C14H22I2N2O4PtS2 (P-1): calculated and measured properties

Volume
- calculated, r²SCAN+rVV10: 11.26 Å³/atom
- expt.: 11.92 Å³/atom (293 K, diffraction)